[AM05] Sr3Zr2TiO9 (Cmmm), +1.5% shear strain between [010] and [100]: calculated band gap = 2.50 eV
[SevenNet-l3i5 (machine-learned potential)] CuZnO2 (Pmc21) (remark: without LO-TO splitting): highest zone-center phonon = 455 cm⁻¹
[PET-MAD-S 1.6 (machine-learned potential)] germanium carbide (P63/mmc), started as NiAs type (remark: doubtful: it includes the strain energy of another functional's geometry): formation energy = 1.41 eV per atom
[DFT-PBE] E-phase TiNiSi, +1.5% biaxial strain in the (100) plane: volume = 13.5 Å³ per atom; vs experimental value: unstrained TiNiSi (Pnma): volume = 13.19 Å³/atom (diffraction)
[DFT (LDA)] InAl5N5P (P3m1), on the lattice of GaAl5N5P: calculated band gap = 0.00 eV
[PET-MAD-S 1.6 (machine-learned potential)] ordered W1.5Mo1.5BP (Amm2), +1% biaxial strain in the (001) plane: volume = 12.9 Å³ per atom
[DFT (r2SCAN)] 2H-carborundum, started as wurtzite: volume = 10.3 Å³ per atom; vs experimental value: volume = 10.34 Å³/atom (diffraction)
[r2SCAN+rVV10] WSnS4 (Pmma) (remark: doubtful: it relaxed to a cell whose proportions differ from the given one's by over 8%): calculated band gap = 0.00 eV
[PET-MAD-S 1.6+D3(BJ) (machine-learned potential)] aluminium trichloride, 2D sheet, +2% biaxial strain in its plane: lowest optical phonon at the zone centre (negative if imaginary) = 111.8 cm⁻¹
[DFT-PBEsol] ordered Hf0.25Zr0.25Ti0.5O2 (C2/m): volume = 10.2 Å³ per atom
[DFT (r2SCAN)] MnFe2CoNi8 (Pmm2): magnetic moment = 1.39 μB per atom
[DFT-PBE] SnGeRhVS6, 2D sheet: mean distance to the nearest neighbour = 2.353 Å, height between the outermost atoms = 3.793 Å, lattice constant a = 6.230 Å, mean distance from the S site to its 3 nearest neighbours = 2.419 Å
[PBE+U] Ba2Sr2Mn3O10 (I4/mmm): formation energy = -2.52 eV per atom
[SevenNet-l3i5+D3(BJ) (machine-learned potential)] ordered Sn1.5Ge1.5N4 (Pm), +0.75% biaxial strain in the (100) plane: energy relative to the unstrained cell = 0.677 meV/atom, mean in-plane stress, positive in tension = 1.002 GPa
[hybrid DFT (HSE06)] Pb2SSe (R-3m): calculated band gap = 0.90 eV; vs experimental value: PbS0.5Se0.5 (alloy, Fm-3m): band gap = 0.33 eV (300 K)
[HSE06@PBE] ZrSi5N8 (Pm), +3% biaxial strain in the (010) plane: calculated band gap = 3.39 eV